Calculated properties

cubic perovskite CsMgCl$_3$ by AK13 => computed band gap 6.59 eV [experiment: CsMgCl3 (P63/mmc): band gap = 8.5 eV]